First-principles data

We ran HSE on Ba3GeS4O (space group R3m) and found that its computed band gap is 3.7 eV. In the lab, Ba3GeS4O (orthorhombic antiperovskite-type, Pca21) shows a band gap of 3.63 eV (powder, diffuse reflectance spectroscopy).